Simulation summary

Compound; Space group; System; Theory; Result; measured
ordered HgSe0.25S0.75; P-43m, #215; -; PET-OMAD-S (machine-learned potential); "G_VRH 14.09 GPa; VRH Young's modulus 38.96 GPa; maximum phonon frequency at Γ (simulation cell) 258.6 cm^-1; mixing energy relative to HgS and HgSe in the F-43m structure 3.535 meV atom⁻¹; Poisson's ratio (Hill) 0.383; speed of sound (longitudinal, polycrystalline) 3.094 km/s"; -
hexagonal GaN; -; [0001] axis strained uniaxially by -2%; GGA-PBEsol; "G_VRH 106.4 GPa; VRH Young's modulus 271.1 GPa; elastic constant C11 350.1 GPa; elastic constant C12 136.4 GPa; elastic constant C13 110.8 GPa"; "unstrained GaN (P63mc): shear modulus 120 GPa (isotropic average), Young's modulus 290 GPa, C12 145 GPa (single crystal, 300 K); unstrained GaN (wurtzite, P63mc): C11 390 GPa, C13 110 GPa (298 K)"
antifluorite K2S; -; -; GGA-PBEsol; "G_VRH 10.06 GPa; VRH Young's modulus 25.86 GPa; elastic constant C11 36.16 GPa; elastic constant C12 12.11 GPa; elastic constant C44 8.92 GPa; maximum phonon frequency at Γ (simulation cell) 186.8 cm^-1"; -
zinc-blende BP; F-43m; -; PET-OMAD-S (machine-learned potential); "G_VRH 133.6 GPa; VRH Young's modulus 313.4 GPa; elastic constant C11 300.2 GPa; elastic constant C12 89.26 GPa; elastic constant C44 156.6 GPa; Poisson's ratio (Hill) 0.173"; shear modulus 136 GPa, Young's modulus 324 GPa, C11 315 GPa (293 K), C12 100 GPa (zincblende, 298 K, Brillouin scattering), C44 160 GPa (zincblende, 298 K, Brillouin scattering), Poisson's ratio 0.19
A-type Y2O3; P-3m1; -; PET-OMAD-S (machine-learned potential); "G_VRH 48.46 GPa; VRH Young's modulus 131.0 GPa; elastic constant C11 257.4 GPa; elastic constant C12 146.4 GPa; elastic constant C13 98.82 GPa; elastic constant C33 172.9 GPa"; "Y2O3 (Ia-3): shear modulus 67 GPa; Y2O3 (cubic, Ia-3): Young's modulus 173 GPa"
face-centered cubic Pd; -; -; PET-OMAD-S (machine-learned potential); "G_VRH 32.33 GPa; VRH Young's modulus 92.17 GPa; elastic constant C11 219.8 GPa; elastic constant C12 198.9 GPa; elastic constant C44 65.59 GPa; Poisson's ratio (Hill) 0.425"; shear modulus 43 GPa (polycrystal, coarse-grained, fully dense), Young's modulus 123 GPa (polycrystal, conventional grain size), C11 227.1 GPa (single crystal, 300 K), C12 176.04 GPa (single crystal, 300 K), C44 71.7 GPa (single crystal), Poisson's ratio 0.39 (296 K, annealed)
zinc-blende LiI; -; -; PET-OMAD-S (machine-learned potential); "G_VRH 2.06 GPa; VRH Young's modulus 5.91 GPa; relative energy (rocksalt phase = 0) 9.12 meV atom⁻¹; Poisson's ratio (Hill) 0.433; speed of sound (longitudinal, polycrystalline) 2.226 km/s; isotropic aggregate V_S 0.766 km/s"; "LiI (Fm-3m): longitudinal speed of sound 2.846 km/s (isotropic speed), transverse speed of sound 1.608 km/s (isotropic speed); LiI (NaCl structure, Fm-3m): Young's modulus 27.45 GPa (polycrystal, 298 K, Voigt-Reuss-Hill average of single-crystal constants, from single-crystal elastic constants), Poisson's ratio 0.262 (polycrystal, 298 K, Voigt-Reuss-Hill average of single-crystal constants, from single-crystal elastic constants); LiI (rock salt, Fm-3m): shear modulus 10.89 GPa (single crystal, 295 K, Hill average of single-crystal constants, ultrasonic pulse)"
HgF2; Fm-3m, #225; -; DFT-LDA; "G_VRH 18.93 GPa; VRH Young's modulus 53.94 GPa; elastic constant C11 171.2 GPa; elastic constant C12 94.00 GPa; elastic constant C44 11.23 GPa"; -
Ta2Mo3; R-3m; -; PET-OMat-S (machine-learned potential); "G_VRH 88.59 GPa; VRH Young's modulus 235.6 GPa; elastic constant C11 344.3 GPa; elastic constant C12 168.5 GPa; elastic constant C13 183.0 GPa; elastic constant C33 316.0 GPa"; -
hexagonal CdS; -; -; Stillinger-Weber (force field); "G_VRH 41.72 GPa; VRH Young's modulus 101.9 GPa; elastic constant C11 118.8 GPa; elastic constant C12 34.38 GPa; elastic constant C13 30.00 GPa; elastic constant C33 123.2 GPa"; shear modulus 15 GPa (hexagonal, polycrystal, 293 K), Young's modulus 42 GPa (hexagonal, polycrystal, 293 K), C11 90.7 GPa, C12 53.21 GPa (hexagonal, single crystal, 298 K), C13 46.2 GPa (hexagonal, single crystal), C33 95.2 GPa (greenockite, single crystal)
NaBiS2; R-3m; -; GGA-PBEsol; "G_VRH 26.24 GPa; VRH Young's modulus 65.61 GPa; elastic constant C11 91.82 GPa; elastic constant C12 27.45 GPa; elastic constant C13 26.03 GPa"; -
matlockite-type SrFBr; -; -; GGA-PBEsol; "G_VRH 23.58 GPa; VRH Young's modulus 60.37 GPa; elastic constant C11 83.84 GPa; elastic constant C12 28.68 GPa; elastic constant C13 36.13 GPa"; C11 88.7 GPa, C13 35 GPa
GaAl3N4; P-4m2; -; PET-OMAD-S (machine-learned potential); "G_VRH 110.7 GPa; VRH Young's modulus 278.4 GPa; elastic constant C11 371.4 GPa; elastic constant C12 55.68 GPa; elastic constant C13 148.2 GPa; elastic constant C33 274.7 GPa"; -
Li2O; Fm-3m, #225; -; GGA-PBE; "G_VRH 67.83 GPa; VRH Young's modulus 158.4 GPa; elastic constant C11 202.3 GPa; elastic constant C12 17.94 GPa; elastic constant C44 55.14 GPa"; Young's modulus 140 GPa (ceramic), C11 202 GPa (300 K, inelastic neutron scattering), C12 21.5 GPa (300 K, inelastic neutron scattering), C44 59 GPa (300 K, inelastic neutron scattering)
CaBGeH; P3m1; -; PET-OMAD-S (machine-learned potential); "G_VRH 76.47 GPa; VRH Young's modulus 174.6 GPa; elastic constant C11 240.1 GPa; elastic constant C12 19.59 GPa; elastic constant C13 23.66 GPa; elastic constant C33 138.4 GPa"; -
Rb; Im-3m, #229; 6 GPa; PET-OMAD-S (machine-learned potential); "G_VRH 6.04 GPa; VRH Young's modulus 16.49 GPa; elastic constant C11 25.73 GPa; elastic constant C12 17.56 GPa; elastic constant C44 7.86 GPa; Poisson's ratio (Hill) 0.364"; "Rb (Im-3m) at ambient pressure: Young's modulus 2.3 GPa; Rb (bcc, Im-3m) at ambient pressure: shear modulus 0.91 GPa (298 K, annealed), C12 2.5 GPa (298 K), Poisson's ratio 0.292; Rb (cubic, Im-3m) at ambient pressure: C11 2.96 GPa (single crystal, 170 K), C44 1.71 GPa (single crystal, 170 K)"